- TaNbSi3As (Cm), on the lattice of TaNbAsP3: DFT (r2SCAN) (remark: without LO-TO splitting) highest-frequency Γ mode without LO–TO splitting 397 cm⁻¹
- KTaAs2 (I-42d), +1.6% (001) biaxial strain, out-of-plane dimension fixed: DFT (PBEsol) (remark: without LO-TO splitting) highest-frequency Γ mode without LO–TO splitting 295 cm⁻¹
- Mg2HfZr3In6 (I4mm), at a pressure of 1.5 GPa: DFT (r2SCAN) (remark: without LO-TO splitting) highest-frequency Γ mode without LO–TO splitting 237 cm⁻¹
- α-TiPt, +4.5% strain along the [001] axis, no transverse cell relaxation: PET-OMat-S (machine-learned potential) (remark: without LO-TO splitting) highest-frequency Γ mode without LO–TO splitting 225 cm⁻¹
- CsRbSn2O3 (R-3m), at a pressure of 1.5 GPa: DFT (r2SCAN) (remark: without LO-TO splitting) highest-frequency Γ mode without LO–TO splitting 710 cm⁻¹
- NiPtAl2 (P4/mmm), -0.8% [001] uniaxial strain: rVV10 (remark: without LO-TO splitting) highest-frequency Γ mode without LO–TO splitting 323 cm⁻¹
- Rb2H2Te (C2/c): DFT (PBEsol) (remark: without LO-TO splitting) highest-frequency Γ mode without LO–TO splitting 4051 cm⁻¹
- Ca2H2O2ClBr (P3m1), on the lattice of Pb2H2O2ClBr: DFT (PBEsol) (remark: without LO-TO splitting) highest-frequency Γ mode without LO–TO splitting 3603 cm⁻¹
- Cu2ThSb2 (P-3m1), constrained to the Na2ThSb2 lattice: DFT (PBEsol) (remark: without LO-TO splitting) highest-frequency Γ mode without LO–TO splitting 152 cm⁻¹
- BaSr2CaO4 (Cmmm), -1.6% (001) biaxial strain: DFT (r2SCAN) (remark: without LO-TO splitting) highest-frequency Γ mode without LO–TO splitting 445 cm⁻¹
- wurtzite ZnO (P6_3mc): DFT (r2SCAN) (remark: without LO-TO splitting) highest-frequency Γ mode without LO–TO splitting 544 cm⁻¹ [experiment: highest zone-centre phonon = 552 cm⁻¹ (the silent B1 mode, at 10 K, by inelastic neutron scattering, on a single crystal)]
- SnO2 (I-4): DFT (PBEsol) (remark: without LO-TO splitting) highest-frequency Γ mode without LO–TO splitting 802 cm⁻¹ [experiment: SnO2 (P42/mnm): highest zone-centre phonon = 781 cm⁻¹ (Raman)]